First-principles data

MACE-MPA-0 (machine-learned potential) predicts that Cu2ZnSnO4 (P-3m1) (remark: without LO-TO splitting) has an ω_max(Γ) of 658 cm-1.
WC gives RuCo3Si4 (R3) (remark: doubtful: the smearing may have much effect on the result) a total magnetic moment per atom of 0.02 μB per atom.
rSCAN predicts that V2CSi (R-3m) has a computed electronic band gap of 0.00 eV.
GGA-PBE predicts that Ba2CdB6O12 (R-3) (shear strain of +1.5% between the [1-100] and [0001] directions) has an effective mass of electrons of 0.58 m_e.
When unstrained FeSb2 (Pnnm) is measured, the volume is 20.94 Å³/atom (diffraction). MACE-MPA-0 (machine-learned potential) predicts that FeSb2 (I4/mcm) (-0.5% uniaxial strain along [001]) has a V/N of 19.9 A^3/atom.
GFN1-xTB (tight binding) predicts that Ga2AlPAs2 (P3m1) (-0.5% biaxial strain in the (0001) plane) has a V/N of 22.6 A^3/atom.
GGA-PBE gives MoNbS4 (Cmmm) an average DOS within approximately ±0.2 eV of the Fermi level of 0.706 states/eV per atom.
GGA-PBEsol predicts that Ti4HfCN4 (R3m) has a lattice parameter a of 3.038 Å, a c lattice constant of 37.04 Å, a calculated density of 7.372 g cm⁻³ and an average distance from each atom to its closest neighbor of 2.134 Å.